[PBE+D3] Sn3S2TeSe3, sheet (remark: doubtful): electron affinity χ = 5.36 eV
[MS2] (001) Li4PH surface (I41/a), 12.1 Å thick film: electron affinity χ = 1.81 eV
[PBEsol] In2Al2N3P (Cm), (010) surface, 3.5 Å film: electron affinity χ = 3.77 eV
[PBEsol+D3(BJ)] (110) 3C-GaP surface, 9.6 Å thick film: electron affinity χ = 4.49 eV [experimental value: electron affinity = 3.74 eV ((110) face, photoemission ionisation energy less the band gap)]
[PBE0@PBE] zinc-blende GaAs (F-43m), (110) surface, 8.1 Å film: electron affinity χ = 3.34 eV [experimental value: electron affinity = 4.07 eV (single crystal, (110) face, photoelectric threshold minus gap)]
[r2SCAN] (11-20) PbS surface (P63mc), 6.2 Å thick film: electron affinity χ = 3.77 eV [experimental value: PbS (Fm-3m): electron affinity = 4.6 eV (300 K)]
[PBEsol] Li2O (Fm-3m), (111) surface, 13.2 Å film: electron affinity χ = 0.90 eV
[PW91] (100) t-ZrO2 surface, 9.1 Å thick film: electron affinity χ = 2.26 eV [experimental value: ZrO2 (phase not stated): electron affinity = 2.07 eV]
[RPBE] (10-10) Ga3PAs2 surface (P63mc), 10.2 Å thick film: electron affinity χ = 3.57 eV
[PBEsol] (0001) 4H-Ge surface, H-capped slab of thickness 6.6 Å: electron affinity χ = 3.87 eV
[PBE] (010) InGaAlP3 surface (Cm), 3.9 Å thick film: electron affinity χ = 3.69 eV
[HSE06@PBE] Hg2P3Cl (C2/c), (001) surface, 11.2 Å film: electron affinity χ = 4.86 eV